Calculations on Ca3MgAs2N6 (space group P1) with DFT-r2SCAN yield a static dielectric constant ε0 of 10.6.
With SG4, we obtain for SrCaNBr (space group P-3m1) a static dielectric constant ε0 of 14.6.
Calculations on PbBiO2F (space group P21/m) (+0.75% strain applied along the [001] axis) with DFT-r2SCAN yield a static dielectric constant ε0 of 27.2.
Calculations on Na2Sc2SeTe3 (space group C2) (keeping the Na2Ga2SeTe3 lattice) with DFT-r2SCAN yield a static dielectric constant ε0 of 8.0.
Calculations on Cs2Na2Mg4Sb3As (space group I4mm) with DFT-r2SCAN (remark: doubtful) yield a static dielectric constant ε0 of 15.3.
Calculations on BaHOBr (space group P63mc) with DFT-PBEsol yield a static dielectric constant ε0 of 7.4.
With DFT-PBEsol, we obtain for SnSi4C5 (space group Imm2) (remark: doubtful) a static dielectric constant ε0 of 11.3.
With DFT-r2SCAN, we obtain for K2Ba2BiSb (space group P-4m2) (-1.5% biaxial strain in the (100) plane) a static dielectric constant ε0 of 9.0.
Calculations on RbNaSn2Cl6 (space group R3) (keeping the KNaSn2Cl6 lattice) with DFT-r2SCAN yield a static dielectric constant ε0 of 8.3.
Calculations on Mg2Zn3S4Se (space group I-4m2) with DFT-PBEsol yield a static dielectric constant ε0 of 8.3.
With DFT-r2SCAN, we obtain for 2H-CuAlO2 (under biaxial strain of -1.2% in the (11-20) plane) a static dielectric constant ε0 of 8.9. Experiment gives unstrained CuAlO2 (R-3m) a static permittivity of 9.3 (single crystal, in the basal plane, infrared reflectance and fringe fit).
Calculations on high-temperature hexagonal BaAl2O4 (sheared by +5.4% between the [1-100] and [0001] axes) with DFT-PBEsol yield a static dielectric constant ε0 of 12.2.
With DFT-PBEsol, we obtain for Li2CaSi (space group F-43m) (remark: doubtful) a static dielectric constant ε0 of 29.1.
With DFT-r2SCAN, we obtain for KScTeSe (space group P1) a static dielectric constant ε0 of 14.4.
With DFT-r2SCAN, we obtain for Sr2SiGeO6 (space group P21) a static dielectric constant ε0 of 10.2.
With DFT-PBEsol, we obtain for HgZn3S4 (space group Cm) (remark: doubtful) a static dielectric constant ε0 of 10.8.
With DFT-r2SCAN, we obtain for ScHfTaO6 (space group P42nm) (under uniaxial strain of +4.5% in the [100] direction, other dimensions fixed) a static dielectric constant ε0 of 40.4.
With DFT-PBEsol, we obtain for MgLa2ZrO6 (space group R3) a static dielectric constant ε0 of 40.1.
With DFT-PBEsol, we obtain for YZnAsO (space group R-3m) (remark: doubtful) a static dielectric constant ε0 of 19.4.
With DFT-PBEsol, we obtain for KNa2POS3 (space group Cm) (at 1 GPa) a static dielectric constant ε0 of 7.5.
With DFT-PBEsol, we obtain for HfTiSnO6 (space group P312) (under 3 GPa) a static dielectric constant ε0 of 31.8.
With DFT-PBEsol, we obtain for ZnGa2SeSTe2 (space group P1) (under biaxial strain of -1% in the (100) plane) (remark: doubtful) a static dielectric constant ε0 of 12.3.
Calculations on beta-AgAlO2 with DFT-PBEsol (remark: doubtful) yield a static dielectric constant ε0 of 9.8.
With DFT-PBEsol, we obtain for Cs3K2AuSb2 (space group R-3m) (-1.2% biaxial strain in the (0001) plane) a static dielectric constant ε0 of 13.6.
With DFT-r2SCAN, we obtain for MgZnCd2Te4 (space group Cm) (+3% biaxial strain parallel to (010), zero out-of-plane strain) (remark: doubtful) a static dielectric constant ε0 of 10.7.
With DFT-r2SCAN, we obtain for BiInF6 (space group R-3) a static dielectric constant ε0 of 8.4.
With DFT-PBEsol, we obtain for Al2ZrO5 (space group Cmcm) a static dielectric constant ε0 of 35.8.
Calculations on CdMg3Te4 (space group Pmm2) with PBEsol+D3(BJ) yield a static dielectric constant ε0 of 8.4.
Calculations on NaCaCoH6 (space group F-43m) with DFT-PBEsol yield a static dielectric constant ε0 of 9.1.
With r2SCAN+D3(BJ), we obtain for YMg2SbO6 (space group R3) (keeping the YCd2SbO6 lattice) a static dielectric constant ε0 of 16.5.
Calculations on Li2O (space group Pnma) (+1.2% biaxial strain in the (001) plane) with DFT-PBEsol yield a static dielectric constant ε0 of 15.8. In experiments on unstrained Li2O (Fm-3m), the static permittivity is 8.8 (polycrystal, 298 K).
With DFT-PBEsol, we obtain for Mg4TeS2Se (space group Pmm2) a static dielectric constant ε0 of 7.4.